Computed values

We ran PBE on ZrWO5 (C2) (C2 order) and found that its ρ is 5.721 g/cm³, its mean nearest-neighbor separation is 1.890 Å, its a is 8.721 Å, its length of lattice vector b is 13.70 Å, its c-axis lattice parameter is 5.474 Å and its β (conventional cell) is 109.0 deg.
When Ti3ReS5Se3 (P3m1) is calculated with PBE+D3(BJ), the ρ is 5.275 g/cm³, the mean nearest-neighbor separation is 2.455 Å, the a is 3.329 Å, the c-axis lattice parameter is 23.85 Å and the mean distance d_avg of the 6 nearest atoms from the Ti site is 2.483 Å.
When La2NiSiO6 (P4/mmm) is calculated with PBEsol, the ρ is 7.107 g/cm³, the mean nearest-neighbor separation is 1.969 Å, the a is 3.737 Å, the c-axis lattice parameter is 7.707 Å and the mean distance d_avg of the 6 nearest atoms from the Si site is 1.817 Å.
When ZrSe2 (I4_1/amd) is calculated with r2SCAN+D3(BJ), the ρ is 5.257 g/cm³, the mean nearest-neighbor separation is 2.660 Å, the a is 5.319 Å, the c-axis lattice parameter is 11.13 Å and the smallest separation between any zirconium atom and another atom is 2.660 Å. When ZrSe2 (hexagonal, P-3m1) is measured, the density is 5.48 g/cm³.
When Ge2In2O5 (P-3m1) is calculated with rev-vdW-DF2, the ρ is 6.152 g/cm³, the mean nearest-neighbor separation is 2.252 Å, the a is 3.359 Å, the c-axis lattice parameter is 12.56 Å and the mean distance d_avg of the 3 nearest atoms from the In site is 2.091 Å.
When NiSe (Fm-3m) is calculated with PBEsol, the ρ is 7.756 g/cm³, the mean nearest-neighbor separation is 2.452 Å, the a is 4.903 Å and the mean distance d_avg of the 6 nearest atoms from the Ni site is 2.452 Å. In the lab, NiSe (phase not stated) shows a density of 7.2 g/cm³ (300 K).
We ran PBEsol on ferroelectric orthorhombic ZrO2 and found that its ρ is 6.079 g/cm³, its mean nearest-neighbor separation is 2.066 Å, its a is 5.257 Å, its length of lattice vector b is 5.050 Å, its c-axis lattice parameter is 5.071 Å and its mean distance d_avg of the 7 nearest atoms from the Zr site is 2.155 Å. In the lab, ZrO2 (Pca21) shows a = 5.26, b = 5.068, c = 5.077 Å (diffraction, on the paper's own axes). In the lab, ZrO2 (phase not stated) shows a density of 6.1 g/cm³ (structural zirconia ceramic).
We ran PBE+D3(BJ) on CaBiS2F (P4/nmm) and found that its ρ is 5.222 g/cm³, its mean nearest-neighbor separation is 2.510 Å, its a is 3.923 Å, its c-axis lattice parameter is 13.73 Å and its mean distance d_avg of the 4 nearest atoms from the Ca site is 2.366 Å.
We ran PBEsol on LaAlO3 (P3m1) and found that its ρ is 5.436 g/cm³, its mean nearest-neighbor separation is 2.046 Å, its a is 3.531 Å, its c-axis lattice parameter is 6.052 Å and its mean distance d_avg of the 4 nearest atoms from the Al site is 1.974 Å. Experiment gives LaAlO3 (perovskite, R-3c) a density of 6.532 g/cm³ (from unit-cell volume).
When rock salt CrC is calculated with LDA, the ρ is 6.652 g/cm³, the mean nearest-neighbor separation is 1.999 Å, the a is 3.998 Å and the mean distance d_avg of the 6 nearest atoms from the Cr site is 1.999 Å. Experiment gives CrC (Fm-3m) a = 4.03 Å (NaCl type).
When PtCu3 (Pm-3m) is calculated with PBE, the ρ is 12.29 g/cm³, the mean nearest-neighbor separation is 2.641 Å, the a is 3.735 Å and the mean distance d_avg of the 12 nearest atoms from the Cu site is 2.641 Å. As measured, it has a = 3.717 Å (cubic).
We ran LDA on Cu2NF (P-4m2) and found that its ρ is 6.049 g/cm³, its mean nearest-neighbor separation is 1.907 Å, its a is 2.833 Å, its c-axis lattice parameter is 5.475 Å and its mean distance d_avg of the 4 nearest atoms from the F site is 2.111 Å.
We ran PBE on body-centered tetragonal In and found that its ρ is 6.940 g/cm³. In experiments on In (I4/mmm), the density is 7.31 g/cm³ (A6, 298 K).
When NbWTe4 (P-6m2) is calculated with rev-vdW-DF2, the ρ is 8.347 g/cm³, the mean nearest-neighbor separation is 2.771 Å, the a is 3.620 Å, the c-axis lattice parameter is 13.80 Å and the mean distance d_avg of the 6 nearest atoms from the Nb site is 2.794 Å.
We ran PBEsol on RuAl (P-6m2) and found that its ρ is 7.749 g/cm³, its mean nearest-neighbor separation is 2.546 Å, its a is 2.859 Å, its c-axis lattice parameter is 3.875 Å and its mean distance d_avg of the 12 nearest atoms from the Al site is 2.702 Å. Measurements on RuAl (B2, Pm-3m) find a density of 7.95 g/cm³.
When body-centered cubic Au is calculated with PBEsol, the ρ is 18.90 g/cm³, the mean nearest-neighbor separation is 2.822 Å, the a is 3.259 Å and the mean distance d_avg of the 8 nearest atoms from the Au site is 2.822 Å. As measured, Au (native gold, Fm-3m) has a density of 19.3 g/cm³.
When Sr2TiZrO6 (P4/mmm) is calculated with PBEsol, the ρ is 5.255 g/cm³, the mean nearest-neighbor separation is 2.142 Å, the a is 5.664 Å, the c-axis lattice parameter is 4.041 Å and the mean distance d_avg of the 6 nearest atoms from the Zr site is 2.051 Å.
We ran rev-vdW-DF2 on Tl2ClI (Amm2) and found that its ρ is 6.681 g/cm³, its mean nearest-neighbor separation is 3.141 Å, its a is 5.031 Å, its length of lattice vector b is 4.516 Å, its c-axis lattice parameter is 12.49 Å and its d_avg (Tl site to first-shell neighbours) is 3.497 Å.
When AgScF4 (R-3m) is calculated with r2SCAN, the ρ is 4.846 g/cm³, the mean nearest-neighbor separation is 2.153 Å, the a is 3.739 Å, the c-axis lattice parameter is 19.42 Å and the mean distance d_avg of the 8 nearest atoms from the Ag site is 2.559 Å.
When Hf2P (P-62m) is calculated with PBEsol, the ρ is 12.33 g/cm³, the mean nearest-neighbor separation is 2.666 Å, the a is 7.021 Å, the c-axis lattice parameter is 3.672 Å and the d_avg (Hf site to first-shell neighbours) is 2.865 Å.
We ran PBEsol on Ru2NiSi6 (Immm) and found that its ρ is 5.673 g/cm³, its mean nearest-neighbor separation is 2.328 Å, its a is 3.808 Å, its length of lattice vector b is 5.992 Å, its c-axis lattice parameter is 11.02 Å and its mean distance d_avg of the 8 nearest atoms from the Ru site is 2.456 Å.
We ran PBEsol on LiPdAl2 (Fm-3m) and found that its ρ is 4.989 g/cm³, its mean nearest-neighbor separation is 2.625 Å, its a is 6.062 Å and its mean distance d_avg of the 8 nearest atoms from the Al site is 2.625 Å. As measured, LiPdAl2 (Fm-3m) has a = 6.046 Å (diffraction).
When LuIn3 (Pm-3m) is calculated with PBE, the ρ is 8.792 g/cm³, the mean nearest-neighbor separation is 3.261 Å, the a is 4.612 Å and the mean distance d_avg of the 12 nearest atoms from the In site is 3.261 Å. When it is measured, a = 4.553 Å (diffraction).
When fcc Fe (Fm-3m) is calculated with PBE (remark: not the ground state), the ρ is 8.786 g/cm³, the mean nearest-neighbor separation is 2.462 Å, the a is 3.482 Å and the mean distance d_avg of the 12 nearest atoms from the Fe site is 2.462 Å. In experiments on it, the density is 7.65 g/cm³ (γ, fcc, high-temperature phase) and a = 3.64 Å (γ, fcc (A1), phase stable 909 to 1403 C).